Within r²SCAN+D3(BJ), ordered Nb₂Te₀.₅S₀.₅ (space group #74) is found to have a DOS near EF (about ±0.4 eV) of 0.582 states/eV per atom, a highest zone-center phonon frequency of the computed cell of 318.4 1/cm and an enthalpy of mixing ΔH_mix from the P4/nmm end members Nb₂Te and Nb₂S of 3.566 meV atom⁻¹.

Within r²SCAN+D3(BJ), Y₂H₂ClI₃ (space group #156) (remark: without LO-TO splitting) is found to have a highest Γ-point phonon frequency of 998 1/cm.

Within PBEsol, Mg₄Al (space group #87) is found to have an incompressibility of 44 GPa.

Within PBEsol, Al₃BP₃As (space group #25) (+0.75% biaxial strain in the (001) plane) is found to have a total energy per atom referenced to zero strain of 0.960 meV atom⁻¹ and a mean biaxial stress (tension positive) of 1.100 GPa.

Within r2SCAN, Ta3NbCo4Ge4 (space group P-43m) (+0.5% uniaxial strain along [110]) is found to have a total energy per atom referenced to zero strain of 0.340 meV atom⁻¹ and an axial stress under uniaxial loading (tensile positive) of 1.436 GPa.

Experimentally, SrSc2O4 (Pnma) has a density of 4.59 g/cm³. Within r2SCAN, strontium scandate (SrSc₂O₄) (space group #40) is found to have a mass density of 3.372 g/cc, an average nearest-neighbour interatomic distance of 2.035 angstrom, an a-axis lattice constant of 8.751 angstrom, a b of 9.471 angstrom, a lattice parameter c of 5.740 angstrom and a ⟨dNN⟩ (Sc site, 4-fold coordination) of 1.975 angstrom.

In4As2NP (space group Cm) (at 0.5 GPa) was studied in r²SCANh, where its calculated band-gap energy equals 0.20 eV.

When TiO2 (phase not stated) is measured, the formation enthalpy is -944.7 kJ/mol (298 K). titania(B) (space group #12) was studied in PBEsol, where its heat of formation equals -3.13 eV/atom.

Mo₂W₅ (space group #166) was studied in PET-OMAD-S (machine-learned potential) (remark: without LO-TO splitting), where its highest Γ-point phonon frequency equals 227 1/cm.

Ir₆Zn₃Zr₂Al (space group #71) was studied in PBEsol, where its volume equals 14.7 Å3/atom.

Within r²SCAN+rVV10, ordered Zr₀.₅Ti₀.₅Si (space group #11) is found to have a heat of formation of -0.87 eV/atom.

Within r2SCAN, HgP₂ (space group #33) (+1.5% uniaxial strain along [001]) is found to have a volume of 23.2 Å3/atom.

Within SevenNet-l3i5 (machine-learned potential), Ga₇P₃Bi₃Sb (space group #160) is found to have a heat of formation of -0.10 eV/atom.

Within PBEsol, PbTe₂ (space group #58) (remark: without LO-TO splitting) is found to have a highest Γ-point phonon frequency of 179 1/cm.

Within r2SCAN, Sn₄S₅ (space group #87) (-1.2% biaxial strain in the (110) plane) is found to have a calculated band-gap energy of 0.00 eV.

Ti2Si3C5 (space group P3m1) was studied in GW (G0W0@r²SCAN), where its calculated lowest direct bandgap equals 1.351 eV.

GaPd₂Cu (space group #225) was studied in LDA, where its volume equals 13.1 Å3/atom.

Cu2ZnHfS4 (space group I-42m) (-0.8% biaxial strain in the (001) plane) was studied in PET-MAD-S 1.6+D3(BJ) (machine-learned potential), where its volume equals 19.3 Å3/atom.

Within HSE06, CsRbV₂N₄ (space group #216) (-1% uniaxial strain along [110]) is found to have a mass density of 4.490 g/cc, an average nearest-neighbour interatomic distance of 2.182 angstrom, a minimum distance from Cs to its nearest neighbors of 3.394 angstrom, a distance from cesium to the furthest atom in its first coordination sphere of 3.576 angstrom and a mean transverse normal strain of 0.318 %.

Within PBEsol, BaLaPd₂P₂ (space group #164) (at 6 GPa) is found to have a DOS near EF (about ±0.2 eV) of 0.267 states/eV per atom.

Experiment gives SiC (P3m1) a volume of 10.34 Å³/atom (diffraction). Within PET-OMat-S (machine-learned potential), 33R-silicon carbide is found to have a volume of 10.5 Å3/atom.

Measurements on Mg3BN3 (P63/mmc) at ambient pressure find a volume of 12.46 Å³/atom (diffraction). magnesium boron nitride (Mg₃BN₃) (space group #123) (at 15 GPa) was studied in PBEsol, where its volume equals 9.6 Å3/atom.

Mg₃Be₂CdTe₆ (space group #8) was studied in PBEsol, where its volume equals 29.3 Å3/atom.

Within B3LYP, AgCuTlInS₄ (space group #82) (on the lattice of AgCuTlInSe4) is found to have a calculated band-gap energy of 0.49 eV.